Simulation summary

crystal	symmetry	system	functional	remark	result	observed
HfZrS<sub>4</sub>	-	two-dimensional structure	GGA-PBE	-	electron affinity 5.23 eV	-
Ba2LaIrO6	R-3	+1.2% biaxial strain in the (0001) plane	rSCAN	-	net moment 0.20 μB/atom	-
HgTaSeS<sub>2</sub>	-	two-dimensional structure	GGA-PBEsol	-	theoretical band gap 1.62 eV	-
cubic Sr<sub>2</sub>GaSbO<sub>6</sub>	Fm-3m	-	GGA-PBE	-	volume 12.7 Å³/atom	-
GaH2F	P4/mmm	-	GGA-PBE	-	bulk modulus 66 GPa	-
2H-gold	-	-	GGA-PBE	-	density 17.92 g/cm³; mean distance to the nearest neighbour 2.928 Å; lattice constant a 2.928 Å; lattice constant c 4.916 Å; shortest distance from Au to another atom 2.928 Å	a = 2.9, c = 4.88 Å (diffraction); Au (fc cubic, Fm-3m): density = 19.3 g/cm³ (293 K)
rock-salt indium nitride	Fm-3m	fixed ScN cell	optB88-vdW	-	theoretical band gap 0.73 eV	unstrained InN (P63mc): band gap = 0.7 eV (approximate)
orthorhombic hafnium titanate (HfTiO<sub>4</sub>)	Pmc2<sub>1</sub>	+1.5% (100) biaxial strain, out-of-plane dimension fixed	r²SCAN+D3(BJ)-ATM	-	mean electronic relative permittivity 3.431; long-wavelength refractive index (mean over directions) 1.852	HfTiO4 (orthorhombic, Pbcn): refractive index = 2.08 (film, at 550 nm, as deposited, XPS Hf:Ti 0.48:0.52)
cubic manganese mononitride (MnN)	Fm-3m	-	GGA-PBE	doubtful: it includes the strain energy of another functional's geometry	energy of formation -0.32 eV/atom	-
Li9P2N	R-3m	+1.5% biaxial strain in the (10-10) plane	MACE-MPA-0+D3(BJ) (machine-learned potential)	-	energy relative to the unstrained cell 2.146 meV/atom; mean in-plane stress, positive in tension 1.399 GPa	-
monoclinic Ti<sub>2</sub>RuCu	P2<sub>1</sub>/m	-	DFT-LDA	-	density of states within about 0.2 eV of the Fermi level 0.824 states/eV per atom	-
Ge3C	C2/m	-	GGA-PBEsol	-	energy of formation 0.48 eV/atom	-
CdB2HfO6	R-3	at 6 GPa	GGA-PBEsol	-	change in volume -3.939 %	-
monoclinic BaScMn<sub>4</sub>O<sub>7</sub>	C2	-	PBE+U	-	volume 13.9 Å³/atom	-
monoclinic CdGaS<sub>2</sub>Cl	P2/m	-	MACE-MPA-0 (machine-learned potential)	without LO-TO splitting	top optical phonon 356 cm-1	-
B1 strontium sulfide	-	under uniaxial strain of +3% in the [001] direction, other dimensions fixed	GGA-PBEsol	doubtful	mean electron mass 0.41 m_e	-
tetragonal Ga<sub>4</sub>Sb<sub>2</sub>AsP	P-42m	-	DFT-LDA	doubtful: it includes the strain energy of another functional's geometry	energy of formation -0.17 eV/atom	-
cubic In<sub>3</sub>BP<sub>4</sub>	P-43m	-	GGA-PBE	-	energy of formation -0.07 eV/atom	-
MoSSe	-	two-dimensional structure, biaxial in-plane strain ε = -2%	GGA-PBEsol	-	energy relative to the unstrained cell 12.75 meV/atom; mean in-plane stress, positive in tension -3.449 N/m	-
rhombohedral SnGe<sub>7</sub>	R3	+3.6% equibiaxial strain in (0001)	SCAN	-	density of states within about 0.2 eV of the Fermi level 0.323 states/eV per atom	-
trigonal TiSiC<sub>2</sub>	P3m1	P3m1-ordered, unlike-pair fraction 38%	GGA-PBE	-	energy relative to the P3m1 order with 25% unlike pairs 17.82 meV/atom	-
AlWMo2	P2/m	+1.6% biaxial strain in the (100) plane	r2SCAN meta-GGA	-	theoretical band gap 0.00 eV	-
W<sub>2</sub>S<sub>3</sub>Se	-	two-dimensional structure	DFT-LDA	doubtful	ionization energy 5.98 eV	-
monoclinic In<sub>2</sub>GeSiO<sub>7</sub>	Cm	+1.2% equibiaxial strain in (010)	GGA-PBE	-	volume 13.1 Å³/atom	-